TeMoO6 (#87) / TPSS (remark: doubtful: it includes the strain energy of another functional's geometry) / ΔH_f: -1.3 eV atom⁻¹
ReMoO6 (P4/mmm), at 7.5 GPa / PBE / mean density of states in a window of roughly ±0.2 eV centred on E_F: 0.156 states/eV per atom
HfIn2SiO7 (#8), using the In2GeSiO7 cell parameters / HSE06@PBE / calculated bandgap energy: 4.4 eV
WTa2 (#69), +0.75% uniaxial deformation along [100] / PBEsol / first-shell W bond distance (max.): 2.816 angstrom / average strain perpendicular to the loading direction: -0.263 %
ordered Ba0.5Sr0.5HfO3 (#225), external pressure of 7.5 GPa / PBE / volume: 14 A^3/atom
Li2TaSbO6 (R3), at 12 GPa / WC / calculated bandgap energy: 3.3 eV
ordered Hf0.75Zr0.25O2 (#115), +0.5% uniaxial deformation along [100] / PBE (remark: doubtful: the differences between the cells may be largely numerical noise or rounding) / m_e*: 1.04 m₀
YN (#187) / PBEsol / ΔE relative to the B1 phase: 473.4 meV per atom
PbCdLi2 (#225) / MACE-MPA-0 (machine-learned potential) / G_Hill: 15.26 GPa / E_VRH: 38.56 GPa / single-crystal elastic constant C11: 35.02 GPa / single-crystal elastic constant C12: 23.17 GPa / single-crystal elastic constant C44: 28.16 GPa / Hill-averaged Poisson ratio: 0.263
Ni8PtMn3 (#123), +1.2% biaxial strain parallel to (001) / PBE / net spin moment: 1.2 μB/atom
SrSc2NbO6 (R32) / SevenNet-l3i5 (machine-learned potential) / volume: 13 A^3/atom
ilmenite SnCdO3 (#148) / PBE (remark: doubtful) / hole effective mass m_h* harmonically averaged over directions: 2.661 m₀
HfSSe (#160) / PBE0 / calculated minimum vertical band gap: 1.739 eV
perovskite SrTaNO2 (I4/mcm) / PBEsol / m_e*: 0.44 m₀
ScYO3 (#155) / AM05 / ΔH_f: -3.5 eV atom⁻¹
MoIr (R-3m) / PBE / volume: 15 A^3/atom; vs observed: MoIr (Pmma): volume 14.64 Å³/atom (diffraction)